r²SCAN run on orthorhombic Y6In3O (No. 36) finished: net magnetization = 0.00 Bohr magnetons per atom
r2SCAN+rVV10 run on Mo2S3 (P21/m) (remark: the magnetic order is undecided) finished: net magnetization = 0.03 Bohr magnetons per atom
HSE run on rosiaite-type lead metaantimonate finished: calculated E_gap = 3.32 eV [experiment: band gap 3.54 eV (powder, UV-vis diffuse reflectance)]
r2SCAN+rVV10 run on Ba2CuO3 (Immm) finished: ΔH_f = -2.25 eV atom⁻¹
HSE run on CsHoCdTe3 (Cmcm) (remark: 4f levels left out) finished: calculated minimum vertical gap between the valence and conduction bands = 2.26 eV, calculated electronic band gap E_g with SOC included = 1.95 eV
r2SCANh run on monoclinic CuGaTeS (No. 9) finished: calculated minimum vertical gap between the valence and conduction bands = 1.60 eV, calculated electronic band gap E_g with SOC included = 1.56 eV, mass density = 5.39 g/cm3, formation energy ΔE_cp relative to the most competing phases = 41 meV/atom
HSE run on In2GaSb3 (I-4m2) finished: calculated E_gap = 0.37 eV
the study of a defect in DD-RSH-CAM (with r2SCAN's lattice and size correction) run on 4H-SiC (P63mc), interstitial Cl finished: donor ionisation energy E_C − E_D calculated with DD-RSH-CAM = 0.46 eV, distance of the deepest charge transition level from the closer band edge, calculated with DD-RSH-CAM = 0.46 eV
r²SCAN run on rhombohedral CdAlPSe (No. 160) finished: calculated E_gap = 1.97 eV
r²SCAN run on RbTaO3 (R3m) finished: calculated E_gap = 2.84 eV
r²SCAN run on orthorhombic LaCoAl4 (No. 51), (001) facet, non-spin-polarized finished: vacuum work function = 3.05 eV
RPA, on RPBE's structures run on orthorhombic TiGeSi (No. 63), (010) facet, sites: 1 finished: fluorine adsorption energy in the random phase approximation = -0.49 eV
r²SCAN run on Sc4BiSe2 (Cmcm) finished: V/N = 22.7 Å³ per atom
HSE run on monoclinic GeSi2O6 (No. 5) finished: ΔH_f = -2.50 eV atom⁻¹
r2SCAN, from the Fermi surface run on trigonal Ni3Cu2Al (No. 164) finished: ⟨ω_p⟩ = 3.75 eV
r2SCAN+rVV10 run on orthorhombic InAsO3 (No. 62) finished: net magnetization = 0.00 Bohr magnetons per atom